A 2D sheet of H3OF (Pnma) (1 layer) was studied in HSE06@PBE, where its computed energy band gap equals 9.20 eV. Within PBEsol, a (1 0 0) slab of CaPd2As2 (calcium palladium arsenide) (I4/mmm) (4.3 Å film) is found to have a work function of 4.20 eV. Within PBE, a (0 0 1) slab of Ni-Sn compound Ni3Sn4 (C2/m) (10.2 Å film) is found to have a surface formation energy of 0.86 J m⁻². In the lab, Ni0.5Pt0.5 (alloy, Fm-3m) shows a saturation moment per atom of 0.22 μB (average moment per atom). Within r2SCAN, NiPt (P-6m2) is found to have a total magnetic moment per atom of 0.57 μB per atom. Within PET-OMat-S (machine-learned potential), a Ga-on-Ni substitution in Fe-Co-Ni compound Fe3CoNi2 (Pmmm) (1 in 12) is found to have a substitutional energy of -0.46 eV. Within PBE, the (010) surface of LiCoF4 (P21/c) (9.6 Å film) (remark: not the ground state) is found to have an ionization potential (IP) of 7.95 eV. Within r2SCAN, a neutral Cu vacancy in Be4CuCd (F-43m) (24-atom cell, from the pure elements) (remark: doubtful: it includes the strain energy of another functional's geometry) is found to have a formation energy E_f of 0.99 eV. A neutral missing S atom in sphalerite (ZnS) (32-atom cell, Zn-rich) was studied in SevenNet-l3i5 (machine-learned potential), where its formation energy E_f equals 2.44 eV. A sheet of W4SeS7 (R3m) (1 layer) was studied in rev-vdW-DF2 (remark: doubtful: it includes the strain energy of another functional's geometry), where its formation energy equals -0.91 eV/atom. CaLaSn (P63/mmc) was studied in PBE, where its lattice parameter a equals 5.506 angstrom and its unit-cell parameter c equals 7.182 angstrom. A 2D sheet of ordered W0.5Mo0.5S2 was studied in optB88-vdW (remark: doubtful: the gap is so narrow that the bands may be crossed or inverted), where its computed energy band gap equals 0.03 eV. zinc-blende Si0.5Sn0.5 was studied in PET-OMAD-S (machine-learned potential), where its polycrystalline longitudinal sound velocity equals 4.617 km/s, its transverse elastic wave velocity in the polycrystal equals 2.583 km/s and its θ_D from the mean sound velocity equals 285.6 K. Within LAK, a sheet of Ge4Se3Te (Cmc21) (1 layer) (remark: doubtful) is found to have an ionization potential (IP) of 4.32 eV. Within SCAN, a neutral Mg interstitial in Mg4AlSb (R-3m) (24-atom cell, from the pure elements) (remark: doubtful: it includes the strain energy of another functional's geometry) is found to have a formation energy E_f of 0.61 eV. In experiments on BaTiO3 (Pm-3m), the volume is 12.89 Å³/atom (diffraction). Within MACE-MPA-0 (machine-learned potential), cubic BaTiO3 (Pm-3m) is found to have a V/N of 13.1 A^3/atom. The (100) surface of NaCuSe (P4/nmm) (4.0 Å film) was studied in MACE-MPA-0 (machine-learned potential), where its surface formation energy equals 0.36 J m⁻². A (1 1 0) slab of AgGaTe2 (silver gallium telluride) (I-42d) (11.1 Å film) was studied in PBEsol, where its ionization potential (IP) equals 5.20 eV. Within SevenNet-l3i5 (machine-learned potential), Cd3SSeTe (Cm) is found to have a bulk modulus B of 44 GPa. Within PBEsol, a P-on-As substitution in MoAs (molybdenum arsenide) (I41md) (under +0.5% of biaxial strain in the (001) plane, 5.56% P) is found to have a lattice parameter a of 3.343 angstrom, a unit-cell parameter c of 11.38 angstrom, an average distance from the dopant site to its 6 nearest neighbors of 2.473 angstrom and a per-atom volume change ΔV/V_0 of -0.463 %. Within PBE, the Ti3CN2 (0 1 0) surface (C2/c) (13.5 Å film) (remark: doubtful: it includes the strain energy of another functional's geometry) is found to have a surface formation energy of 3.37 J m⁻². Within r2SCAN, the ordered AlP0.75As0.25 (11-20) surface (R3m) (9.8 Å film) is found to have an ionization potential (IP) of 5.84 eV. Measurements on CdO (Fm-3m) find a volume of 12.95 Å³/atom (diffraction). CdO (Fm-3m) was studied in PBE, where its V/N equals 13.5 A^3/atom. A Cl-on-S substitution (site 4 of 5) in ordered NbS1.25Se0.75 (P3m1) (20% Cl) was studied in r2SCAN+D3(BJ) (remark: doubtful: the average over energy may be far from the value at the Fermi level itself, and can even change the other way), where its N(E) within ~0.4 eV of E_F equals 0.522 states/eV per atom. A (1 1 0) slab of Fe-Sn compound Fe3Sn (Fm-3m) (6.3 Å film) was studied in r2SCAN, where its computed energy band gap equals 0.00 eV. Within r2SCAN+D3(BJ)-ATM, a La-on-Zr substitution in anatase-type ZrO2 (I41/amd) (1 in 18) is found to have a M_tot per cell of 1 μB and a highest spin magnetic moment among all atomic sites of 0.119 μB. Within HSE06@PBE, CsSrBr3 (cesium strontium bromide) (Pnma) is found to have a computed energy band gap of 5.83 eV. Measurements on LiNbO3 (R3c) find a volume of 10.62 Å³/atom (300 K, diffraction). Within PET-OMAD-S+D3(BJ) (machine-learned potential), rhombohedral LiNbO3 (R3c) is found to have a V/N of 10.2 A^3/atom. Within LDA, the ordered In0.6Ga0.4P0.2As0.8 (1 0 0) surface (Imm2) (8.4 Å film) is found to have a conduction band minimum below the vacuum level of 4.22 eV. The (100) surface of GeSiO4 (Pmn21) (8.3 Å film) was studied in PBE+D3(BJ), where its ionization potential (IP) equals 6.66 eV. Experimentally, ZnO (P63mc) has a formation enthalpy of -348.28 kJ/mol (298.15 K). Within PBE, zinc-blende ZnO is found to have a formation energy of -1.41 eV/atom. Within PBEsol, the ordered In0.4Ga0.2Al0.4As (11-20) surface (R3m) (4.1 Å film) is found to have an ionization potential (IP) of 5.36 eV. Within PBE+D3, a neutral missing Zn atom (site 2 of 6) in Zn3S2Se (P3m1) (36-atom cell) (remark: doubtful: the moment doesn't fit the electron count, so bands are partly filled on this k-mesh) is found to have a M_tot per cell of 0.647 μB and a highest spin magnetic moment among all atomic sites of 0.108 μB.